When M'-type YTaO4 is calculated with HSE06, the calculated width of the largest electronic gap close to EF is 5.662 eV and the calculated energy separation between the highest filled and lowest empty states is 5.662 eV. When it is measured, the optical gap is 5.1 eV (at an unstated temperature, from absorption and luminescence, on a powder).